Computed values

Compound	Symmetry	System	experimental value	Theory	Remark	Volume [Å³ per atom]
LaLuAl2O6	I-42m	-	-	r²SCAN	-	10.3
CdI2-type platinum(IV) selenide	-	+2.4% biaxial strain in the (0001) plane	unstrained PtSe2 (P-3m1): volume 20.18 Å³/atom (diffraction)	r2SCAN+rVV10	doubtful: it relaxed to a cell whose proportions differ from the given one's by over 8%	21.1
MnP-type iridium monosilicide	-	-	volume 13.99 Å³/atom (diffraction)	PET-OMAD-S (machine-learned potential)	-	14.0
CdCa5O6	Cm	-	-	PET-OMAD-S (machine-learned potential)	-	15.9
TiSi (titanium monosilicide)	Cmmm	+1% biaxial strain in the (010) plane	-	r²SCAN	-	14.5
Cu2YKO4	Amm2	-	-	LDA	-	12.7
Mn2CoNiGe2	P-6m2	-	-	GGA-PBEsol	-	11.9
SrGa2	P6/mmm	-1.5% uniaxial strain along [1-100]	-	GGA-PBEsol	-	25.1